First-principles data

When CaPbSe2 [P4/mmm, #123] is calculated with HSE06@PBE, the calculated band gap is 1.13 eV.
We ran PBE on Sc8P3I3 [C2/m] (-1.5% uniaxial strain along [001], other dimensions held) and found that its calculated band gap is 0.00 eV.
We ran LDA on rutile hafnia [P4_2/mnm, #136] and found that its calculated band gap is 3.67 eV. In the lab, HfO2 (phase not stated) shows a band gap of 6.0 eV (gate oxide).
When strontium bromide iodide (SrIBr) [P4/nmm, #129] (at 1.5 GPa) is calculated with HSE06+D3(BJ), the calculated band gap is 4.06 eV. Experimentally, SrIBr (Pnma) at ambient pressure has an optical gap of 5.7 eV (78 K).
We ran HSE06@PBE on rock-salt CaSe [Fm-3m] and found that its calculated band gap is 3.20 eV. In experiments on CaSe (Fm-3m), the band gap is 3.85 eV.
We ran TPSS on Zr4Si3Ge [P2/m, #10] (on the lattice of Ti4Si3Ge) and found that its calculated band gap is 0.00 eV.
We ran B3LYP on In3PAs2 [Imm2, #44] and found that its calculated band gap is 0.88 eV. As measured, In3PAs2 (alloy, F-43m) has a band gap of 0.7 eV (0 K, transmission edge and photoluminescence).
We ran HSE06@PBE on Cs2BaSnI6 [P4/m, #83] (+0.5% biaxial strain in the (001) plane) and found that its calculated band gap is 2.16 eV.
We ran PBEsol on a nanosheet of SnGeSeTe (+1.6% uniaxial strain in its plane, at right angles to a shortest lattice vector) and found that its calculated band gap is 0.59 eV.
When TeCrO6 [Pm, #6] is calculated with PBE+D3(BJ), the calculated band gap is 0.90 eV.
We ran HSE03 on ZnHg5S6 [Pm] (on the lattice of CdHg5S6) and found that its calculated band gap is 0.41 eV.
We ran LDA on GeBi2Sb2Te7 [P3m1] (remark: doubtful: the gap is so narrow that the bands may be crossed or inverted) and found that its calculated band gap is 0.11 eV.
When a sheet of GeS2 (+1.5% uniaxial strain in its plane, at right angles to a shortest lattice vector) is calculated with HSE06@PBE, the calculated band gap is 2.44 eV.
When a nanosheet of In2ClBr (+2% biaxial strain in its plane) is calculated with HSE06@PBE, the calculated band gap is 3.10 eV.
We ran HSE06@PBE on Sr2HfSnO6 [C2/m, #12] (+1% biaxial strain in the (001) plane) and found that its calculated band gap is 5.45 eV.
When sodium chloride (NaCl) [P6_3/mmc, #194] is calculated with HSE06@PBE, the calculated band gap is 5.64 eV. In the lab, NaCl (phase not stated) shows a band gap of 9.0 eV (84 K).